{"compound": "intermetallic ScPdAg", "space_group": "I4mm", "system": "platinum substitutional on palladium (Pt_{Pd}), on 1 of 9 sublattice sites", "method": "r²SCAN", "substitution energy [eV]": -0.59}
{"compound": "1T-HfS2", "space_group": "P-3m1", "system": "Si substituting for S, 1 in 18", "method": "WC", "remark": "doubtful: the moment doesn't fit the electron count, so bands are partly filled on this k-mesh", "net spin moment of the cell [μB]": 0.500, "largest spin moment on one atom [μB]": 0.089}
{"compound": "Sc₃AsTe₃", "space_group": "P2₁/m", "system": "(0 1 0) face, film thickness 7.9 Å", "method": "LDA", "remark": "doubtful: it includes the strain energy of another functional's geometry", "surface energy [J/m2]": 0.85}
{"compound": "SnPSe₃", "space_group": "Pc", "system": "tellurium substitutional on selenium (Te_{Se}) (site 6 of 6), x_Te = 4.17%", "method": "mTASK", "remark": "doubtful: the cells may differ in a second way, such as a distortion that only some of them made, so their differences needn't come from the stated change", "theoretical widest gap near the Fermi level [eV]": 1.919, "theoretical gap between filled and empty levels [eV]": 1.919, "observed": "undoped SnPSe3 (Pc): band gap 2.0 eV (77 K)"}
{"compound": "intermetallic Ti₅In", "space_group": "Amm2", "method": "LDA", "remark": "doubtful: it includes the strain energy of another functional's geometry", "energy of formation [eV/atom]": -0.04}
{"compound": "hafnium iron nitride (Hf₃FeN)", "space_group": "Cmcm", "system": "gallium substitutional on iron (Ga_{Fe}), on 1 of 6 sublattice sites", "method": "r²SCAN+rVV10", "remark": "doubtful: it includes the strain energy of another functional's geometry", "substitution energy [eV]": -1.07}
{"compound": "Pb₇S₂Se₂Te₃", "space_group": "P1̄", "system": "(1 0 0) face, film thickness 8.9 Å", "method": "HISS+SOC", "theoretical band gap [eV]": 0.60}
{"compound": "zirconium copper phosphide (Zr₂Cu₂P₃)", "space_group": "P1̄", "system": "neutral copper-site vacancy (V_{Cu}) (6-fold site), periodic cell with 28 atoms", "method": "r²SCAN", "density of states within about 0.4 eV of the Fermi level [states/eV per atom]": 0.333}
{"compound": "calcium vanadium oxide (Ca₂VO₄)", "system": "slab cut parallel to the (010) plane, ca. 14 Å thick, in the ordered crystal's own setting, outermost Ca sites occupied by Pb", "method": "GGA-PBEsol", "mean distance to the nearest neighbour [Å]": 2.027, "height between the outermost atoms [Å]": 12.66, "distance from a replaced site to the nearest atom of the rest of the film [Å]": 2.320}
{"compound": "Fe4PtNi", "system": "(110) film, about 8 Å thick (on the ordered crystal's own axes), with Ru for the outermost Fe", "method": "HSEsol", "density of states within about 0.2 eV of the Fermi level [states/eV per atom]": 0.424, "spin polarisation near the Fermi level [%]": -9.65, "largest spin moment on one atom [μB]": 3.355}
{"compound": "magnesium cadmium zinc telluride (MgCd₂Zn₃Te₆)", "space_group": "Pm", "system": "antimony substitutional on tellurium (Sb_{Te}) (site 3 of 6), on 1 of 12 sublattice sites", "method": "r²SCAN", "lattice constant a [Å]": 7.769, "lattice constant b [Å]": 4.399, "lattice constant c [Å]": 11.08, "mean distance from the doped site to its 4 nearest neighbours [Å]": 2.688, "change in volume per atom [%]": -0.112}
{"compound": "indium gallium nitride (In₂GaN₃)", "space_group": "P31m", "system": "neutral gallium-site vacancy (V_{Ga}), periodic cell with 36 atoms", "method": "TPSS", "net spin moment of the cell [μB]": 3, "largest spin moment on one atom [μB]": 0.494}
{"compound": "barium magnesium gold silicide (Ba₂MgAu₆Si)", "space_group": "R3̄m", "method": "SG4", "remark": "doubtful", "density of states within about 0.2 eV of the Fermi level [states/eV per atom]": 0.371}
{"compound": "intermetallic Ir₂PdGa₃", "space_group": "P4/mmm", "method": "GGA-PBEsol", "energy of formation [eV/atom]": -0.47}
{"compound": "magnesium chromate (MgCrO₄)", "space_group": "C2/m", "system": "neutral oxygen-site vacancy (V_{O}) (site 2 of 5), periodic cell with 24 atoms", "method": "r²SCAN", "net spin moment of the cell [μB]": 2, "largest spin moment on one atom [μB]": 1.495}
{"compound": "niobium diselenide (NbSe₂)", "space_group": "P6₃/mmc", "system": "hafnium substitutional on niobium (Hf_{Nb}) (site 1 of 2), on 1 of 12 sublattice sites", "method": "r²SCAN+rVV10+SOC", "density of states within about 0.4 eV of the Fermi level [states/eV per atom]": 0.587}
{"compound": "intermetallic AuAg₈", "space_group": "I4/mmm", "system": "(1 1 0) face, film thickness 6.1 Å", "method": "LDA", "work function [eV]": 4.70}
{"compound": "LaRu2GeP", "space_group": "I4mm", "system": "(100) surface, 8.3 Å film", "method": "r²SCAN", "density of states within about 0.2 eV of the Fermi level [states/eV per atom]": 0.505}
{"compound": "chromium diphosphide (CrP₂)", "space_group": "C2/m", "system": "(1 0 0) face, film thickness 7.1 Å", "method": "LDA", "work function [eV]": 4.91}
{"compound": "Ti4Mn16AlGa3", "space_group": "P-43m", "method": "GGA-PBEsol", "theoretical band gap [eV]": 0.00}
{"compound": "intermetallic Cr₆Rh₅Pt", "space_group": "Immm", "system": "(0 0 1) face, film thickness 11.2 Å", "method": "GGA-PBEsol", "remark": "doubtful: the cells may be in different spin or electronic states, so their differences needn't come from the stated change", "largest spin moment on one atom [μB]": 2.651}
{"compound": "lithium ruthenium oxide (LiRuO₃)", "space_group": "C2/m", "system": "nitrogen substitutional on oxygen (N_{O}) (site 2 of 2), x_N = 5.56%", "method": "HSE06", "density of states within about 0.4 eV of the Fermi level [states/eV per atom]": 0.111}
{"compound": "ytterbium oxybromide (YbOBr)", "space_group": "P4/nmm", "method": "r²SCAN+D3(BJ)", "remark": "doubtful", "lattice constant c [Å]": 8.405, "mean distance to the nearest neighbour [Å]": 2.500, "mean spacing of the layers [Å]": 8.405, "observed": "c = 8.362 Å (PbFCl type)"}
{"compound": "orthorhombic barium orthosilicate", "space_group": "Pnma", "system": "scandium substitutional on barium (Sc_{Ba}) (20-fold site), on 1 of 8 sublattice sites", "method": "GGA-PBEsol", "net spin moment of the cell [μB]": 0.999}
{"compound": "antiperovskite Ba₃SnO", "system": "phosphorus substitutional on oxygen (P_{O}), on 1 of 8 sublattice sites", "method": "GGA-PBEsol", "theoretical gap between filled and empty levels [eV]": 0.000}
{"compound": "wolframite-type ScTaO4", "space_group": "P2/c", "system": "Al substituting for Ta, 1 in 4", "method": "DD-r²SCANH", "theoretical gap between filled and empty levels [eV]": 3.032, "net spin moment of the cell [μB]": 2, "largest spin moment on one atom [μB]": 0.826}
{"compound": "CdZnGeO₄", "space_group": "I2₁2₁2₁", "system": "neutral germanium-site vacancy (V_{Ge}), pure-element reservoirs, 28-atom supercell", "method": "MACE-MPA-0 (machine-learned potential)", "defect formation energy [eV]": 10.76}
{"compound": "intermetallic RhNi₃", "space_group": "Pm3̄m", "method": "GGA-PBEsol", "lattice constant a [Å]": 3.561, "density [g/cm³]": 10.26, "mean distance to the nearest neighbour [Å]": 2.518, "shortest distance between two atoms [Å]": 2.518}
{"compound": "TlHgCl3", "space_group": "Pnma", "system": "(100) surface, 9.1 Å film", "method": "HSE06", "theoretical band gap [eV]": 3.82, "observed": "bulk TlHgCl3 (Pnma): band gap 2.74 eV (single crystal, 292 K, optical absorption edge)"}
{"compound": "intermetallic NbPtAu", "space_group": "Cmcm", "system": "(0 0 1) face, film thickness 11.6 Å", "method": "r²SCAN", "work function [eV]": 4.86}
{"compound": "zirconium gallium nitride (Zr₂GaN)", "space_group": "R3m", "system": "(112̄0) face, film thickness 8.1 Å", "method": "r²SCAN+SOC", "remark": "doubtful: it includes the strain energy of another functional's geometry", "surface energy [J/m2]": 1.83}
{"compound": "PtAg3", "space_group": "Pm-3m", "method": "HSE06", "remark": "doubtful: it includes the strain energy of another functional's geometry", "energy of formation [eV/atom]": -0.02}